Simulation summary

SCAN gives stannite Cu₂CdSnSe₄ [No. 121] an average volume per atom of 24.4 Å3/atom. Measurements on it find a volume of 24.26 Å³/atom (diffraction).
PBE+D3 gives MnV₂O₄ [No. 227] (remark: D3 may have made this false) an average volume per atom of 10.6 Å3/atom. When MnV2O4 (Fd-3m) is measured, the volume is 11.04 Å³/atom (diffraction).
r2SCAN0 predicts that zircon-type EuVO₄ has a unit-cell edge length a of 7.208 Å and a lattice constant c of 6.331 Å. In the lab, it shows a = 7.237, c = 6.367 Å (zircon).
r2SCAN+D4 gives L12 ScRh₃ an E_f of -0.65 eV per atom. In the lab, ScRh3 (Pm-3m) shows a formation enthalpy of -206.8 kJ/mol, or -0.5358 eV/atom (powder, direct synthesis calorimetry).
PBEsol gives ZrI₃ [No. 59] an average volume per atom of 37.4 Å3/atom. In the lab, ZrI3 (P63/mcm) shows a volume of 37.78 Å³/atom (diffraction).
r2SCAN predicts that L12 CrPt₃ [No. 221] has a cohesion energy of 5.45 eV per atom.
B3LYP predicts that PrFe₄P₁₂ [No. 204] has a C33 of 300 GPa, a C44 of 116 GPa and a C66 of 116 GPa.
RPA predicts that B2 RuAl (structure from r2SCAN relaxation) has a cohesion energy of 5.55 eV per atom.
RPA gives C14 ZrAl₂ (structure from r2SCAN relaxation) (remark: from hcp Zr) an E_f of -0.57 eV per atom. Experimentally, it has a formation enthalpy of -169 kJ/mol (give or take 0.023, at 298 K, by solution calorimetry).
PBEsol predicts that LiOH [No. 129] has a calculated minimum direct band gap of 4.06 eV.
r2SCAN predicts that α-Ti₂O₃ has an E_f of -3.18 eV per atom. As measured, it has a formation enthalpy of -1518 kJ/mol (298 K).
r2SCAN gives CoB [No. 62] an E_f of -0.28 eV per atom.
rVV10 predicts that T′-Nd₂CuO₄ [No. 139] (remark: without LO-TO splitting) has an ω_max(Γ) of 493 cm⁻¹. When it is measured, the highest zone-centre phonon is 510 cm⁻¹ (single crystal, 300 K, infrared reflectance).
BLYP predicts that BaHo₂ZnO₅ [No. 62] has a unit-cell edge length a of 12.512 Å, a unit cell dimension b of 5.793 Å and a lattice constant c of 7.210 Å. As measured, it has a = 7.071, b = 12.342, c = 5.712 Å (orthorhombic green phase (BaY2CuO5 type), (Pbnm setting, x-ray powder Rietveld refinement, on the paper's own axes).
BLYP predicts that Be₂C [No. 225] has a C33 of 568 GPa, a C44 of 187 GPa and a C66 of 187 GPa.
HSE06 gives cubic SrTiO3 [Pm-3m] an electronic dielectric constant of 5.07. In the lab, SrTiO3 (Pm-3m) shows an electronic permittivity of 5.2 (perovskite).
r2SCAN gives Ta₂NiS₅ [No. 63] a cohesion energy of 5.45 eV per atom.
rev-vdW-DF2 gives CdSnP₂ chalcopyrite a calculated minimum direct band gap of 0.22 eV. When it is measured, the band gap is 1.16 eV (chalcopyrite).
vdW-DF2 predicts that cubic BaSnO3 [Pm-3m] has an incompressibility of 117 GPa. When it is measured, the bulk modulus is 145.87 GPa (cubic, ceramic, 298 K, about 95% dense, derived from measured E and G).
HSE06+D3 gives RbOs₂O₆ β-pyrochlore an E_f of -1.08 eV per atom.
G0W0 and the Bethe-Salpeter equation, for the lowest exciton, which may be dark or indirect predicts that rock-salt SrS [Fm-3m] (on the r2SCAN+rVV10 structure) (remark: estimated for the indirect exciton, with the direct one at 4.58 eV) has a calculated E_g (optical) of 4.05 eV. Experimentally, it has a band gap of 4.1 eV (298 K).
vdW-DF3-opt2 gives chalcopyrite CuInS₂ a longitudinal sound speed c_l of 4.66 km/s, a transverse sound speed c_T of 2.28 km/s and a Debye temperature T_D of 271 K. Measurements on it find a Debye temperature of 264 K (bulk).
HSE06+D3 predicts that cristobalite-like BPO₄ has a unit-cell edge length a of 4.321 Å and a lattice constant c of 6.640 Å. When it is measured, a = 4.334 Å (high-cristobalite type).
LDA predicts that calcite-type MnCO₃ has an average volume per atom of 9.5 Å3/atom. Experimentally, it has a volume of 10.32 Å³/atom (diffraction).